Computed values

crystal & space group & method & heat of formation [eV atom⁻¹] & experiment \\
\hline
TiW4 & I4/mmm & r2SCAN & -0.04 & - \\
As$_{7}$Be$_{8}$EuNa$_{7}$O$_{32}$Si & I$\bar{4}$ & r2SCAN & -2.20 & - \\
samarium magnesium germanide SmMgGe & I4/mmm & r2SCAN & -0.76 & - \\
ZrTc & Pm-3m & r2SCAN & -0.40 & - \\
lutetium hafnium sulfide Lu$_{2}$HfS$_{5}$ & C2/m & r2SCAN+D4 & -2.12 & - \\
Cs2LaPd5As2 & I4/mmm & r2SCAN & -0.68 & - \\
CaAgAsO4 & Pnma & HSE06 & -1.74 & - \\
scandium zirconium thallium carbide Sc$_{2}$Zr$_{2}$Tl$_{4}$C$_{3}$ & P$\bar{3}$m1 & r2SCAN & -0.58 & - \\
barium magnesium telluride BaMgTe$_{2}$ & Fdd2 & r2SCAN+rVV10 & -1.49 & - \\
HfRu3C & Pm-3m & r2SCAN & -0.40 & - \\
strontium tin sulfide Sr$_{3}$SnS & Pnma & r2SCAN+rVV10 & -1.40 & - \\
Cs2Ca6Au2PbSb3 & I4mm & r2SCAN+rVV10 & -0.91 & - \\
CsPaO3 & Pm-3m & r2SCAN & -3.30 & - \\
KMg2RhSb3O11(OH) & P-1 & r2SCAN & -1.78 & - \\
potassium copper chloride K$_{4}$CuCl$_{5}$ & P2/c & r2SCAN & -1.89 & - \\
NiAs-type PtSn & - & PBEsol & -0.59 & formation enthalpy = -117 kJ/mol (give or take 0.022, at 298 K, by direct calorimetry) \\
La-Th-Ru compound LaThRu$_{2}$ & I$\bar{4}$m2 & r2SCAN & -0.31 & - \\
thallium titanium fluoride Tl$_{2}$TiF$_{6}$ & P6$_{3}$mc & r2SCAN & -2.99 & - \\
Ge$_{2}$KLiO$_{5}$ & P2$_{1}$/c & HSE06 & -1.88 & - \\
BiInO2F2 & Pbcm & r2SCAN+rVV10 & -2.17 & - \\
Be$_{8}$Ge$_{15}$N$_{32}$PbZn$_{8}$ & P$\bar{4}$ & B3LYP & -0.32 & - \\
CuMgNaS$_{4}$Sn & Pc & HSE06 & -0.91 & - \\
magnesium aluminum selenide MgAl$_{2}$Se$_{4}$ & R$\bar{3}$m & HSE06+D3 & -1.10 & - \\
tin selenide SnSe & Cmc2$_{1}$ & HSE06+D3 & -0.50 & SnSe (Pnma): formation enthalpy = -21.7 kcal/mol (298 K, hot-zone calorimetry) \\
Ba$_{26}$NO$_{26}$Tm & Imm2 & r2SCAN0 & -2.70 & - \\
cesium lithium copper telluride Cs$_{8}$Li$_{5}$Cu$_{3}$Te$_{8}$ & P$\bar{6}$m2 & HSE06+D3 & -1.00 & - \\
Y4Ta12O35S & Cm & r2SCANh & -3.23 & - \\
titanium tin oxide TiSnO$_{4}$ & Cmmm & r2SCAN & -2.57 & - \\
CdMn$_{2}$PtTe$_{40}$Zn$_{36}$ & P1 & r2SCAN & -0.54 & - \\
SeSnSr$_{4}$Te & I2$_{1}$2$_{1}$2$_{1}$ & r2SCAN+rVV10 & -1.50 & - \\
Mg-Ti-Pd-Au compound Mg$_{2}$Ti$_{3}$Pd$_{17}$Au$_{6}$ & R$\bar{3}$m & r2SCAN & -0.46 & - \\
AlIr$_{4}$Os$_{4}$Ta$_{3}$TiZn$_{3}$ & P$\bar{4}$3m & r2SCAN & -0.57 & - \\